formula & symmetry & case & lab value & theory & volume per atom [Å3/atom] \\
\hline
ZrNi$_6$Al & #123 & at a pressure of 16 GPa & - & HISS & 10.9 \\
ZrTi$_2$N$_3$ & #129 & - & - & DFT (r2SCAN) & 10.5 \\
SrPdAu$_4$ & #216 & - & - & HISS+SOC & 20.0 \\
InAl$_4$P$_5$ & #160 & - & - & PET-OMat-S (machine-learned potential) & 21.9 \\
PbCoCu$_2$O$_4$ & #123 & - & - & DFT-PBEsol & 13.2 \\
C & Fd-3m & - & volume = 5.67 Å³/atom (303 K, diffraction) & GFN1-xTB (tight binding) & 5.6 \\
TiCo$_4$Ge$_3$ & #139 & - & - & DFT-PBEsol & 11.9 \\
rock-salt NaF & - & - & volume = 12.44 Å³/atom (303 K, diffraction) & DFT (r2SCAN) & 12.1 \\
Hf$_3$Si$_4$C$_7$ & #160 & - & - & DFT (r2SCAN) & 12.7 \\
η-Ti$_3$N$_2$ & #166 & at a pressure of 20 GPa & - & DFT (LDA) & 9.9 \\
Rb$_4$HClBr$_2$ & #10 & - & - & hybrid DFT (HSE06) & 37.7 \\
LiSrP & P-6m2 & - & - & hybrid DFT (HSE06) & 22.3 \\